First-principles data

At the DFT (r2SCAN) level, FeIrAl2 [Fm-3m] shows a wavelength of the dip in reflectivity of 490 nm and a R_min at the reflectivity dip of 40 %. According to r²SCAN+rVV10, BiSn4TeSe2 [P2/m] has an enthalpy of formation of -0.21 eV per atom. According to r²SCAN+rVV10, C8H14N2O5 [Cc] has an effective mass of holes in a direction inclined at 17° to [101] of 1.7 mₑ and an effective mass of holes in a direction inclined at 18° to [10−1] of 3.5 mₑ. At the DFT (r2SCAN) level, YSc3S6 [P21/m] shows an electron occupation of the 4d subshell per yttrium atom of 1.8, an electron occupation of the 3d subshell per scandium atom of 1.6, an electron occupation of the 3p subshell per sulfur atom of 4.8 and a normalized first moment of the occupied S 3p projected density of states about the VBM of -2.61 eV. According to r²SCAN+rVV10, Pr3CCl5 [C2/c] (remark: 4f levels left out) has a calculated direct band gap of 2.62 eV. At the DFT (r2SCAN) level, TiNi15Zn4 [P4/mmm] shows a Ti magnetic moment of -0.16 μ_B. At the r²SCAN+rVV10 level, MgSiF6·6H2O [P21/c] shows an average volume per atom of 9.4 A^3/atom. Measurements on it find a volume of 10.32 Å³/atom (diffraction). At the r²SCAN+U+rVV10 level, TlCdMnBr5 [C2/c] shows a normalized first moment of the occupied Mn 3d projected density of states about the VBM of -2.95 eV, an electron occupation of the 4p subshell per bromine atom of 5.6 and a normalized first moment of the occupied Br 4p projected density of states about the VBM of -1.63 eV.